Compound & Space group & System & Functional & Result & experimental value \\
\hline
1T-Se2Ta & - & - & LDA & cell volume per atom 20.3 Å³ per atom & Se2Ta (P63/mmc): volume 21.67 Å³/atom (diffraction) \\
Cd2LaTaN4 & I-4m2 & at 12 GPa & PBE & calculated E_g 0.00 eV & - \\
ZnAl2ZrN4 & Pm & at 3 GPa & GLLB-SC & effective mass of electrons 0.37 m0 & - \\
BaH2 & Pnma, no. 62 & uniaxially strained by +1.2% along [100] & GLLB-SC & calculated smallest direct gap 6.035 eV & - \\
GaAlAsSb & P3m1 & on the lattice of GaAlPSb & PBEsol & mean nearest-neighbour (NN) spacing 2.472 Å; mean distance d_avg of the 4 nearest atoms from the As site 2.461 Å & - \\
GeO4Sn & F-43m, no. 216 & - & MS2 & calculated smallest direct gap 2.142 eV & - \\
EuGe2 & P6/mmm, no. 191 & - & r2SCAN & cell volume per atom 23.3 Å³ per atom & - \\
O5RuW & Amm2, no. 38 & - & r2SCAN & mean density of states in a window of roughly ±0.2 eV centred on E_F 0.236 states/eV per atom & - \\
CdSe3Zn2 & P3m1, no. 156 & P3m1 site ordering, fraction of unlike pairs = 17% & MACE-MPA-0+D3(BJ) (machine-learned potential) & cell volume per atom 24.7 Å³ per atom & - \\
Bi2SeTe2 & - & free-standing 2D crystal & SevenNet-l3i5 (machine-learned potential) & mean in-plane stiffness (2D Young's modulus) 35.51 N/m & - \\
zinc-blende CdS & F-43m, no. 216 & sheared by +1.5% between the [001] and [110] axes & PW91 & calculated smallest direct gap 0.980 eV & unstrained CdS (sphalerite, F-43m): band gap 2.4 eV \\
EuBi3 & P4/mmm & - & LDA & magnetic moment 0.00 μ_B/atom & - \\
BaCaMg2Zn2 & Amm2, no. 38 & - & MACE-MPA-0 (machine-learned potential) & cell volume per atom 26.4 Å³ per atom & - \\
bcc Fe & Im-3m & - & SevenNet-l3i5 (machine-learned potential) & K_0 103 GPa & bulk modulus 170 GPa (α) \\
Mo4S3Te5 & Cm, no. 8 & uniaxially strained by -0.75% along [100] & r2SCAN+rVV10 & E_strain 0.246 meV/atom; tension-positive uniaxial stress -0.336 GPa & - \\
wolframite-type GaO4Ta & - & - & PBEsol & effective mass of electrons 0.91 m0 & - \\